[DFT-PBEsol] TiSn2S6, sheet: CBM effective mass = 0.78 m₀
[SCAN] Ge2VSbTe5 (P3m1), -2.25% biaxial strain in the (0001) plane: DOS within ~0.2 eV of EF = 0.357 states/eV per atom, spin polarization near EF = 81.40 %, largest local magnetic moment (spin contribution) = 2.352 μB
[PBE+D3(BJ)] PbHgSe2 (P-6m2, #187), at p = 1 GPa: volumetric strain = -3.330 %
[DFT-PBEsol] EuBi3 (P4/mmm, #123): DOS within ~0.4 eV of EF = 1.121 states/eV per atom, largest local magnetic moment (spin contribution) = 6.799 μB
[DFT-PBEsol] olivine lithium iron phosphate, (001) biaxial strain, ε = -1% (remark: not the ground state): volume = 10.1 Å³/atom; vs measured: unstrained LiFePO4 (Pnma): volume 10.40 Å³/atom (293 K, diffraction)
[rev-vdW-DF2] TaAsCl (R3m, #160): volume = 19.9 Å³/atom
[PET-OMat-S (machine-learned potential)] FeNiO2 (P2/m, #10) (remark: doubtful): highest Γ-point phonon frequency of the simulation cell = 508.1 cm^-1
[DFT-PBE] hexagonal lanthanum oxide, under uniaxial strain of -2% in the [1-100] direction: strain energy per atom = 1.582 meV per atom, uniaxial stress σ (positive in tension) = -1.593 GPa